Experiment gives YRh (Pm-3m) a = 3.41 Å (CsCl type, 298 K). Within B3LYP, B2 YRh [Pm$\bar{3}$m] is found to have an a-axis lattice constant of 3.453 Å.
C14 Laves phase NbFe2 [P63/mmc] was studied in PBE+D3, where its atomic volume equals 12.5 Å³ per atom.
When BaMn2P2 (I4/mmm) is measured, the Debye temperature is 348 K (ThCr2Si2-type tetragonal, single crystal, calorimetric, low-temperature heat capacity). Within r2SCANh, BaMn2P2 [I4/mmm] is found to have a Debye temperature of 319 K.
Sr2PbO4-type Cd$_2$SnO$_4$ (using the r²SCAN-relaxed structure) was studied in mTASK, where its computed E$_{gap}$ equals 2.05 eV.
When Al2O3 (R-3c) is measured, the volume is 8.48 Å³/atom (diffraction). Within r2SCAN meta-GGA, α-Al2O3 [R-3c] is found to have an atomic volume of 8.5 Å³ per atom.
As measured, K2Ti6O13 (C2/m) has a band gap of 3.5 eV (powder). Within an optimally tuned hybrid, jeppeite (K2Ti6O13) [C2/m] (on the r2SCAN structure) is found to have a computed E$_{gap}$ of 4.81 eV.
Within PBE0, CsLu7S11 [Cmce] (on the r2SCAN+rVV10 structure) is found to have a computed E$_{gap}$ of 3.47 eV.
Experimentally, BaRuO3 (R-3m) has a = 5.748, c = 21.578 Å (9-layer polytype, synchrotron X-ray powder diffraction). 9R-BaRuO$_3$ [R$\bar{3}$m] was studied in vdW-DF2, where its a-axis lattice constant equals 5.917 Å and its c lattice constant equals 22.290 Å.
In the lab, Y2Ti2O7 (Fd-3m) shows a bulk modulus of 204 GPa (high-pressure X-ray diffraction). pyrochlore Y2Ti2O7 [Fd-3m] was studied in SCAN, where its bulk modulus B$_0$ equals 203 GPa.
Within revPBE, K$_2$Mn(SO$_4$)$_2$·2H$_2$O [P$\bar{1}$] (remark: it relaxed far from the starting structure) is found to have an a-axis lattice constant of 6.964 Å, a b of 7.631 Å, a c lattice constant of 11.398 Å, a unit-cell parameter α of 78.34 deg, a beta of 67.94 deg and an interaxial angle gamma of 78.98 deg.
Experimentally, NaCl (Fm-3m) has a = 5.628 Å (rock salt, native rock salt, trace KCl). B1 NaCl was studied in PBE0, where its a-axis lattice constant equals 5.649 Å.
In experiments on Cd3As2 (I41/acd), the formation enthalpy is -56.01 kJ/mol (emf of a molten-salt cell). Cd3As2 [I41/acd] was studied in DFT (PBE), where its enthalpy of formation equals -0.10 eV/atom.